Computed values

With r2SCAN, we obtain for Ca4Pd2Au (R-3m) a lattice parameter along the a axis of 5.011 Å, a c-axis length of 24.54 Å, a calculated density of 5.322 g cm⁻³ and an average nearest-neighbor distance ⟨dNN⟩ of 3.060 Å. Calculations on SnSi5N8 (F-43m) with HSE06 yield a lattice parameter along the a axis of 7.948 Å, a calculated density of 4.911 g cm⁻³ and an average nearest-neighbor distance ⟨dNN⟩ of 1.847 Å. Calculations on Li2AuSb (F-43m) with PBEsol yield a lattice parameter along the a axis of 6.508 Å, a calculated density of 8.015 g cm⁻³, an average nearest-neighbor distance ⟨dNN⟩ of 2.818 Å, a distance from gold to the closest atom in its first coordination shell of 2.818 Å and a distance from gold to the furthest atom in its first coordination sphere of 2.818 Å. In the lab, it shows a = 6.442 Å (fcc, 16 atoms per cell, X-ray diffraction). Calculations on PtCo2CuRuAl5 (Cm) (-1.5% uniaxial strain along [010]) with r2SCAN yield a lattice parameter along the a axis of 12.07 Å, a b-axis length of 3.947 Å, a c-axis length of 6.900 Å, a calculated density of 7.388 g cm⁻³, an average nearest-neighbor distance ⟨dNN⟩ of 2.439 Å and a distance from aluminum to the closest atom in its first coordination shell of 2.351 Å. With r2SCAN, we obtain for TaCu6Al5 (Cmmm) (remark: doubtful: the k-mesh, or the interpolation on it, may be too coarse) a lattice parameter along the a axis of 4.073 Å, a b-axis length of 12.52 Å and a c-axis length of 6.295 Å. Calculations on Nb2Mn3Co (R-3m) with r2SCAN yield a lattice parameter along the a axis of 4.672 Å, a c-axis length of 12.15 Å, a calculated density of 8.881 g cm⁻³ and an average nearest-neighbor distance ⟨dNN⟩ of 2.491 Å. Calculations on La3Ni2O6 (I4/mmm) (biaxial ε∥ = +1.2%, (001) plane) with r2SCAN yield a lattice parameter along the a axis of 3.979 Å, a c-axis length of 19.35 Å, a calculated density of 6.830 g cm⁻³, an average nearest-neighbor distance ⟨dNN⟩ of 2.178 Å, a distance from lanthanum to the closest atom in its first coordination shell of 2.363 Å and a distance from lanthanum to the furthest atom in its first coordination sphere of 2.562 Å. As measured, unstrained La3Ni2O6 (I4/mmm) has a = 3.969, c = 19.315 Å (298 K, diffraction). With HSE06, we obtain for Mg2CdHg4Te7 (R3m) a lattice parameter along the a axis of 4.628 Å, a c-axis length of 78.98 Å, a calculated density of 6.313 g cm⁻³ and an average nearest-neighbor distance ⟨dNN⟩ of 2.823 Å. With HSE06+D3, we obtain for C6H18Cl4P2Si (P2_1/c) (under 1 GPa pressure) a lattice parameter along the a axis of 6.378 Å, a b-axis length of 8.005 Å, a c-axis length of 12.86 Å, a calculated density of 1.666 g cm⁻³, an average nearest-neighbor distance ⟨dNN⟩ of 1.315 Å and a distance from hydrogen to the closest atom in its first coordination shell of 1.087 Å. Calculations on Ag2CdSiS2Se2 (C2) (biaxial ε∥ = -0.8%, (001) plane) with HSE06 yield a lattice parameter along the a axis of 13.01 Å, a b-axis length of 5.637 Å, a c-axis length of 5.740 Å, a calculated density of 5.024 g cm⁻³, an average nearest-neighbor distance ⟨dNN⟩ of 2.328 Å and a distance from cadmium to the closest atom in its first coordination shell of 2.590 Å. With r2SCAN, we obtain for TaMo3 (Immm) a lattice parameter along the a axis of 3.188 Å, a b-axis length of 4.508 Å, a c-axis length of 9.017 Å, a calculated density of 12.01 g cm⁻³, an average nearest-neighbor distance ⟨dNN⟩ of 2.740 Å and a distance from tantalum to the closest atom in its first coordination shell of 2.761 Å. Calculations on W8Pt (I4/mmm) with r2SCAN yield a lattice parameter along the a axis of 9.444 Å, a c-axis length of 3.226 Å, a calculated density of 19.23 g cm⁻³, an average nearest-neighbor distance ⟨dNN⟩ of 2.717 Å, a distance from tungsten to the closest atom in its first coordination shell of 2.677 Å and a distance from tungsten to the furthest atom in its first coordination sphere of 3.226 Å. Calculations on C3H6MoN2O6 (P2_1/m) (under 1.5 GPa pressure) with r2SCAN+rVV10 yield a lattice parameter along the a axis of 7.118 Å, a b-axis length of 6.514 Å, a c-axis length of 8.187 Å, a calculated density of 2.486 g cm⁻³, an average nearest-neighbor distance ⟨dNN⟩ of 1.219 Å and a distance from hydrogen to the closest atom in its first coordination shell of 0.977 Å. With HSE06, we obtain for Rb2TiBrCl5 (I4mm) (uniaxially strained by +2.25% along [110]) a lattice parameter along the a axis of 7.293 Å, a c-axis length of 10.20 Å, a calculated density of 2.915 g cm⁻³, an average nearest-neighbor distance ⟨dNN⟩ of 2.639 Å, a distance from titanium to the closest atom in its first coordination shell of 2.329 Å and a distance from titanium to the furthest atom in its first coordination sphere of 2.528 Å. Calculations on C10H12N2O4 (P-1) with r2SCAN+D3(BJ) yield a lattice parameter along the a axis of 4.879 Å, a b-axis length of 6.259 Å, a c-axis length of 8.029 Å, a calculated density of 1.555 g cm⁻³ and an average nearest-neighbor distance ⟨dNN⟩ of 1.132 Å. Experimentally, it has a = 4.954, b = 6.419, c = 8.418 Å (single crystal, 294 K, single-crystal X-ray diffraction, on the paper's own axes). Calculations on KCdCO3F (P-6m2) (under 3 GPa pressure) with r2SCAN yield a lattice parameter along the a axis of 4.988 Å, a c-axis length of 4.378 Å, a calculated density of 4.058 g cm⁻³, an average nearest-neighbor distance ⟨dNN⟩ of 1.747 Å, a distance from fluorine to the closest atom in its first coordination shell of 2.189 Å and a distance from fluorine to the furthest atom in its first coordination sphere of 2.189 Å. Experimentally, KCdCO3F (P-6m2) at ambient pressure has a = 5.132, c = 4.432 Å (293 K, diffraction).